Calculations on In3Ga3B2As8 (space group Pm) with r2SCAN yield a unit-cell parameter a of 6.951 Å, a unit cell dimension b of 3.954 Å and a c lattice constant of 13.13 Å.
Calculations on Nb$_2$CP MAX phase (11$\bar{2}$0) (8.2 Å thick layer) with MACE-MPA-0 (machine-learned potential) yield an E$_{surf}$ of 2.11 J m⁻².
With r2SCAN, we obtain for the (10-10) surface of MgLaPt2Al2 (space group P-3m1) (11.4 Å film) an E$_{surf}$ of 1.65 J m⁻².
Calculations on Pb$_4$SnSe$_2$Te$_3$ (010) (space group Cm) (8.9 Å thick layer) with r2SCAN yield a calculated E$_{gap}$ of 1.14 eV.
With r2SCAN, we obtain for the (100) surface of MgPt2Si2 (space group C2/m) (9.9 Å film) an avg. NN distance r$_{NN}$ of 2.467 Å, a slab thickness between the outermost nuclei of 8.045 Å and a minimum nearest-neighbour distance of 2.335 Å.
With HSE06, we obtain for a Ga$_{\mathrm{N}}$ center in CuBC$_4$N$_4$ (space group P$\bar{4}$3m) (1 out of 16) a calculated largest spacing between adjacent energy levels near the Fermi level of 2.725 eV, a calculated energy gap between occupied and unoccupied states of 2.725 eV, a total magnetic moment per cell of 2 Bohr magnetons and a maximum local spin moment of 0.785 Bohr magnetons.
With HSE06, we obtain for WSTe (110) (space group F$\bar{4}$3m) (9.0 Å thick layer) a mean density of states in a window of roughly ±0.2 eV centred on E$_F$ of 0.239 states/eV per atom.
With SOGGA, we obtain for a two-dimensional (2D) nanosheet of CrCl$_3$ an EA of 4.57 eV.
With HSE06, we obtain for a (100)-oriented Ag2TbSi2 surface (space group I4/mmm) (film thickness 4.1 Å) a mean density of states in a window of roughly ±0.2 eV centred on E$_F$ of 0.208 states/eV per atom, a spin polarization near the Fermi level of -0.99 % and a maximum local spin moment of 6.061 Bohr magnetons.
Calculations on Ca substituting for Zr (6-fold site) in Zr3AlC2 MAX phase (space group P63/mmc) (1 in 18) with r2SCAN+SOC yield a substitution energy of 3.50 eV.
Calculations on Mn$_3$FeB$_3$C (space group Pm) with LDA yield a mean density of states in a window of roughly ±0.4 eV centred on E$_F$ of 0.767 states/eV per atom, a spin polarization near the Fermi level of -12.01 % and a maximum local spin moment of 1.802 Bohr magnetons.
With r2SCAN, we obtain for a neutral Mn vacancy in HfMn4Al (space group F-43m) (24-atom cell, from the pure elements) (remark: doubtful) an E$_f$ of -0.19 eV.
Calculations on a Hg$_{\mathrm{Cu}}$ center (site 1 of 2) in enargite-type Cu$_3$PSe$_4$ (1 out of 12) with vdW-DF3-opt1 (remark: doubtful: it includes the strain energy of another functional's geometry) yield a substitution energy of 0.78 eV.
With HSE06, we obtain for Y2PdGa7 (space group C222) a mean density of states in a window of roughly ±0.4 eV centred on E$_F$ of 0.250 states/eV per atom.
With optPBE-vdW, we obtain for IrIn$_3$ (001) (space group Cmcm) (8.7 Å thick layer) (remark: doubtful: it includes the strain energy of another functional's geometry) an E$_{surf}$ of 0.76 J m⁻².
Calculations on a neutral N$_{\mathrm{i}}$ center in Zr$_5$N$_5$O$_2$ (space group C2/m) (36-atom supercell) with r2SCAN+D3(BJ)-ATM yield a mean density of states in a window of roughly ±0.4 eV centred on E$_F$ of 0.088 states/eV per atom.
Calculations on a neutral Vac$_{\mathrm{F}}$ center in HfVF$_6$ (space group Fm$\bar{3}$m) (32-atom supercell) with HSE06 yield a mean radial shift ⟨Δr⟩ of the defect's first neighbours (negative if inward) of -0.080 Å and a greatest distance moved by any host atom of 0.173 Å.
With r2SCAN, we obtain for La$_2$S$_3$ (space group C2/m) a calculated E$_{gap}$ of 2.49 eV. Experiment gives La2S3 (phase not stated) a band gap of 2.8 eV.
Calculations on an Ir$_{\mathrm{Mg}}$ center in orthorhombic MgSiN$_2$ (1 out of 8) with PBEsol+SOC (remark: doubtful) yield a calculated largest spacing between adjacent energy levels near the Fermi level of 0.451 eV. In experiments on undoped MgSiN2 (wurtzite-type superstructure, orthorhombic, Pna21), the band gap is 5.6 eV (powder, X-ray absorption and emission spectroscopy).
With HSE06, we obtain for LiRhS$_2$ (10$\bar{1}$0) (space group P$\bar{3}$m1) (12.4 Å thick layer) a calculated lowest direct bandgap of 1.147 eV.
With PBEsol, we obtain for Mg$_2$SeTe (space group R$\bar{3}$m) a cell volume per atom of 23.0 Å³ per atom.
With vdW-DF, we obtain for a two-dimensional (2D) nanosheet of Y$_2$GeCl$_2$ (space group R$\bar{3}$m) (1 ML) (remark: doubtful: it includes the strain energy of another functional's geometry) an E$_f$ of -1.84 eV per atom.
Calculations on Sr$_4$SbBr$_5$ (010) (space group C2/m) (9.2 Å thick layer) with r2SCAN+D3(BJ)-ATM+SOC (remark: doubtful: it includes the strain energy of another functional's geometry) yield an E$_{surf}$ of 0.47 J m⁻².
With HSE06, we obtain for Ba$_2$BiI (space group R$\bar{3}$m) a calculated largest spacing between adjacent energy levels near the Fermi level of 1.319 eV and a calculated energy gap between occupied and unoccupied states of 1.319 eV.
With r2SCAN+D4, we obtain for a neutral Rb$_{\mathrm{Cs}}$ center in CsRb$_2$Ag$_3$As$_2$ (space group R$\bar{3}$m) (32-atom cell, chemical potentials of the pure elements) (remark: doubtful: it includes the strain energy of another functional's geometry) an E$_f$ of 0.19 eV.
With r2SCAN, we obtain for a Rh$_{\mathrm{Pd}}$ center in A15 V$_3$Pd (space group Pm$\bar{3}$n) (1 out of 8) a unit-cell parameter a of 4.776 Å, an average of the 12 shortest interatomic distances from the doping site of 2.650 Å and an atomic volume change ΔΩ/Ω$_0$ of -0.281 %.
Calculations on Sr$_2$AgAl (010) (space group P2$_1$/m) (9.3 Å thick layer) with LDA yield a mean density of states in a window of roughly ±0.2 eV centred on E$_F$ of 0.763 states/eV per atom.
Calculations on CuAgHgSnTe$_4$ (space group C2) with OFR2 yield a cell volume per atom of 31.2 Å³ per atom.
With r2SCAN+D3(BJ), we obtain for a P$_{\mathrm{Te}}$ center in TaMo$_3$Se$_7$Te (space group P3m1) (1 out of 4) (remark: doubtful: the cells may differ in a second way, such as a distortion that only some of them made, so their differences needn't come from the stated change) a mean density of states in a window of roughly ±0.4 eV centred on E$_F$ of 0.299 states/eV per atom.
Calculations on CsAg$_2$BrCl$_2$ (space group Cmcm) with PBEsol yield a calculated E$_{gap}$ of 2.15 eV.
With HSE06+D3(BJ), we obtain for a neutral Hf$_{\mathrm{Ti}}$ center in HfTiS$_2$Se$_2$ (space group C2/m) (36-atom supercell) a calculated largest spacing between adjacent energy levels near the Fermi level of 0.633 eV and a calculated energy gap between occupied and unoccupied states of 0.633 eV.
Calculations on Sr$_2$PdAuZn$_2$ (space group Pmc2$_1$) with HSE06 yield an E$_f$ of -0.58 eV per atom.